formula, symmetry, system, method, volume [Å³/atom], observed
wurtzite AlAs, -, pressure: 2 GPa, MS2, 22.4, AlAs (F-43m) at ambient pressure: volume = 22.67 Å³/atom (diffraction)
BeZnS2 (beryllium zinc sulfide), Pmn21, -, HSE06, 16.9, -
ScTiS (scandium titanium sulfide), P4/nmm, -, r2SCAN, 18.1, -
Hf-Ti-Zn-In compound HfTiZnIn, P4mm, under biaxial strain of +1.2% in the (001) plane, HSE06, 18.6, -
Al4PBiSb2, P-4m2, -, HSE06, 27.5, -
InGa4AlP6 (indium gallium aluminum phosphide), P3m1, -, r2SCAN, 21.2, -
HfVI6 (hafnium vanadium iodide), C2/m, under biaxial strain of +0.75% in the (0001) plane, rVV10, 37.4, -
Hf-Mn-Au compound HfMnAu4, P4/mmm, pressure: 8 GPa, MACE-MPA-0 (machine-learned potential), 17.1, -
NaYO2 (sodium yttrium oxide), P63/mmc, under uniaxial strain of +1% in the [11-20] direction, BLYP, 14.9, unstrained NaYO2 (C2/c): volume = 13.62 Å³/atom (diffraction)
NbTiGe (niobium titanium germanide), I4/mmm, -, MS-PBEl, 16.4, -
Al2ZnNiIr2Ti3, Amm2, -, r2SCAN, 14.6, -
SrSc2O4 (strontium scandium oxide), Ama2, -, r2SCAN, 17.0, -
zinc-blende CdTe, F-43m, at 4 GPa, AM05, 32.3, CdTe (F-43m) at ambient pressure: volume = 34.01 Å³/atom (diffraction)
BeZnGe2N4, I-4, -, r2SCAN+D3(BJ)+SOC, 10.1, -
CaPtH4, Immm, -, LDA, 9.9, -
Pt-Rh-Zn compound PtRh2Zn, Cmmm, -, r2SCAN, 14.0, -